## alpha-NbO2 in I41/a, +1% biaxial strain in the (001) plane
PBEsol results
volume per atom: 11.7 Å³ per atom
experiment: unstrained NbO2 (I41/a): volume = 11.69 Å³/atom (diffraction)

## Pt10GaPb in Pmmm
PBEsol results
volume per atom: 15.5 Å³ per atom

## stannite ZnAg2SiSe4 in I-42m, tetragonal, -0.5% biaxial strain in the (001) plane
r2SCAN results
calculated band gap Eg: 0.82 eV

## In3Ni2 in P-3m1, trigonal, -2.4% uniaxial strain along [0001]
LDA (VWN) results
DOS within ~0.2 eV of EF: 0.351 states/eV per atom

## SnSc2MgO6 in P-6m2, hexagonal
r2SCAN results
calculated Eg^dir: 1.647 eV

## MoMgCa2O6 in P-1, triclinic, on the lattice of Sr2MgMoO6
PBE0 results
photon energy at which the absorption coefficient reaches 10 μm⁻¹: 4.821 eV
power reflection coefficient at 589 nm: 12.81 %
RI at 589 nm: 2.115
extinction coefficient k at 589 nm: 0.000
RI at 193 nm: 1.522
extinction coefficient k at 193 nm: 1.014

## SnTiZrS6 in P3m1, trigonal
PET-OMAD-S (machine-learned potential) results
remark: doubtful: it includes the strain energy of another functional's geometry
formation enthalpy: -1.10 eV per atom

## Cu2Ta in Fmmm, orthorhombic
RPA@r²SCAN results
formation enthalpy: 0.12 eV per atom

## W3Se4STe in Cm, monoclinic, at 4 GPa
GFN1-xTB (tight binding) results
volume per atom: 17.6 Å³ per atom

## Bi3NaCs in Fmmm, orthorhombic
r2SCAN results
DOS within ~0.2 eV of EF: 0.320 states/eV per atom

## In3Ti5 in Cmmm, orthorhombic
PET-OMAD-S (machine-learned potential) results
Voigt–Reuss–Hill shear modulus: 40.25 GPa
isotropic Young's modulus in the Voigt–Reuss–Hill (VRH) scheme: 106.8 GPa
Poisson's ratio from the Hill-averaged bulk and shear moduli: 0.326
longitudinal sound velocity vl (polycrystalline): 4.818 km s⁻¹
vt (polycrystal): 2.447 km s⁻¹
θD from elastic constants: 311.4 K

## CSi3 in P3m1, trigonal
MS-PBEl results
DOS within ~0.4 eV of EF: 0.144 states/eV per atom